Q: What does RPBE give for the GeSiN2O(010) surface [Cm] (9.0 Å film)?
A: The ionization energy is 6.27 eV.

Q: What does rev-vdW-DF2 give for a neutral Al-on-In antisite (AlIn) in InAlN2 [I-42d] (32-atom cell, from the pure elements) (remark: doubtful: it includes the strain energy of another functional's geometry)?
A: The formation energy is -2.89 eV.

Q: What does PBE+SOC give for Sr3Ca5In2Bi2 [Fmm2]?
A: The calculated band gap is 0.00 eV.

Q: What does r²SCAN+D3(BJ) give for a neutral W vacancy (next to 3 S and 3 Se) in W2SSe3 [Pmn21] (24-atom cell)?
A: The mean outward shift of the defect site's first shell of neighbours is 0.030 Å and the largest shift of a host atom is 0.410 Å.

Q: What does PBE0@PBE give for a nanosheet of ZrPI?
A: The calculated widest gap near the Fermi level is 3.191 eV and the calculated gap between filled and empty levels is 3.191 eV.

Q: What does DFT-r2SCAN give for a nanosheet of HfSnPt2S8?
A: The electron affinity is 5.29 eV.

Task: estimate the DFT-PBEsol result for Ba substituting for K (19-fold site) in K2Ag8Te3Se3 [Pmm2] (1 in 4).
Answer: density of states within about 0.4 eV of the Fermi level 0.288 states/eV per atom

Q: What does optB86b-vdW give for the (110) surface of CrCo2Al [Fm-3m] (8.0 Å film) (remark: doubtful)?
A: The magnetic moment is 0.37 μB per atom.

Task: estimate the DFT-PBE result for the alpha-Cr(110) surface (10.1 Å film) (remark: doubtful).
Answer: work function 4.81 eV
In experiments on Cr (Im-3m), the work function is 4.5 eV.

Q: What does DFT-PBE give for a neutral Al interstitial in GaAl7N6P2 [P1] (32-atom cell, from the pure elements)?
A: The formation energy is 2.91 eV.

Task: estimate the DFT-r2SCAN result for Li2NaPb [Fm-3m].
Answer: lattice constant a 6.975 Å, density 4.778 g/cm³, mean distance to the nearest neighbour 3.020 Å and mean distance from Pb to its 8 nearest neighbours 3.020 Å

Q: What does revPBE give for Sb substituting for As (next to 3 Al and 1 Ga) in Ga4Al3BN4As4 [P3m1] (1 in 8)?
A: The density of states within about 0.4 eV of the Fermi level is 0.155 states/eV per atom.

Q: What does DFT-PBE give for the dhcp Pd(0001) surface (11.3 Å film)?
A: The density of states within about 0.2 eV of the Fermi level is 2.190 states/eV per atom.

Task: estimate the DFT-PBEsol result for a Ga substitutional on Mn (GaMn) in L12 Ni3Mn (1 in 8).
Answer: density of states within about 0.4 eV of the Fermi level 1.018 states/eV per atom, spin polarisation near the Fermi level 10.41 %, net spin moment of the cell 32.64 μB and largest spin moment on one atom 3.088 μB

Q: What does HSE06@PBE give for CaF2 [Fm-3m]?
A: The calculated widest gap near the Fermi level is 9.490 eV and the calculated gap between filled and empty levels is 9.490 eV.
Experiment gives it a band gap of 12.0 eV (fluorite).

Task: estimate the DFT-PBE result for the (110) surface of ZrSnSe4 [Imma] (8.2 Å film).
Answer: electron affinity 5.47 eV

Task: estimate the DFT-PBEsol result for a Mn substitutional on Hf (MnHf) in C15 HfZn2 [Fd-3m] (1 in 8).
Answer: substitution energy 0.99 eV

Q: What does r²SCAN+D3(BJ) give for Na2TaNbO6 [R3] (remark: doubtful)?
A: The hole mass (harmonic mean over directions) is 2.482 m_e.

Task: estimate the DFT (LDA) result for the (111) surface of Rb2PtI6 [Fm-3m] (12.9 Å film).
Answer: ionization energy 5.51 eV

Task: estimate the DFT-PBE result for the Sc2GaN3(010) surface [Immm] (6.7 Å film) (remark: doubtful: it includes the strain energy of another functional's geometry).
Answer: surface energy 0.90 J/m²

Task: estimate the DFT-PBEsol result for Bi2O2Se [I4/mmm].
Answer: volume 18.2 Å³ per atom
Experiment gives Bi2O2Se (I4/mmm) a volume of 18.49 Å³/atom (diffraction).

Task: estimate the PET-OMAD-S (machine-learned potential) result for In2GaAl2As5 [R3m].
Answer: lowest optical phonon at the zone centre (negative if imaginary) 33.52 cm⁻¹

Q: What does DFT (LDA) give for a neutral O vacancy (next to 1 Ge and 2 Hf) in HfGeO4 [Cmmm] (24-atom cell, from the pure elements) (remark: doubtful: it includes the strain energy of another functional's geometry)?
A: The formation energy is 5.74 eV.

Q: What does MACE-MPA-0 (machine-learned potential) give for an Ag substitutional on Cu (AgCu) in CuCr2Se4 [I4_1/amd] (1 in 4)?
A: The substitution energy is 0.43 eV.